DFT results

Q: What does Stillinger-Weber (force field) give for tetragonal ordered CdS0.5Te0.5 [I-42d, no. 122]?
A: The atomic volume is 29 A^3/atom.

Q: What does r²SCAN give for cotunnite-type calcium dihydride [Pnma, no. 62]?
A: The atomic volume is 12 A^3/atom.
As measured, it has a volume of 12.25 Å³/atom (150 K, diffraction).

Task: estimate the GGA-PBEsol result for Y4Co2NiGa [Pmm2].
Answer: atomic volume 20 A^3/atom

Q: What does PET-OMat-S (machine-learned potential) give for Hf2PtSi2 [P4/mbm]?
A: The atomic volume is 17 A^3/atom.

Task: estimate the GGA-PBEsol result for CsCl2 [C2/m].
Answer: atomic volume 38 A^3/atom

Task: estimate the r²SCAN result for monoclinic IrAg2Zn6 [C2/m, no. 12].
Answer: atomic volume 15 A^3/atom

Task: estimate the PET-OMAD-S (machine-learned potential) result for tetragonal CuGa2PS2 [I-4m2, no. 119].
Answer: atomic volume 19 A^3/atom

Task: estimate the r²SCAN result for V2Rh2In [I4/mmm].
Answer: atomic volume 15 A^3/atom

Task: estimate the HSE result for Pb2MgF6 [Fmmm].
Answer: atomic volume 14 A^3/atom

Task: estimate the GGA-PBEsol result for orthorhombic Zr10Cu4InGa [Cmmm, no. 65].
Answer: atomic volume 19 A^3/atom

Q: What does DFT-LDA give for tetragonal YCuBC [P4/nmm, no. 129]?
A: The atomic volume is 12 A^3/atom.

Task: estimate the r²SCAN result for hexagonal Zr6GeBi2 [P-62m, no. 189].
Answer: atomic volume 23 A^3/atom

Q: What does r²SCAN give for RuAl2 [I4/mmm]?
A: The atomic volume is 14 A^3/atom.

Task: estimate the HSE result for MgAg2GeTe4 [I-42m].
Answer: atomic volume 32 A^3/atom

Task: estimate the MACE-MPA-0 (machine-learned potential) result for tetragonal NaMg2AlSe4 [I-42m, no. 121].
Answer: atomic volume 27 A^3/atom

Task: estimate the r²SCAN result for CaRh2In [R-3m].
Answer: atomic volume 23 A^3/atom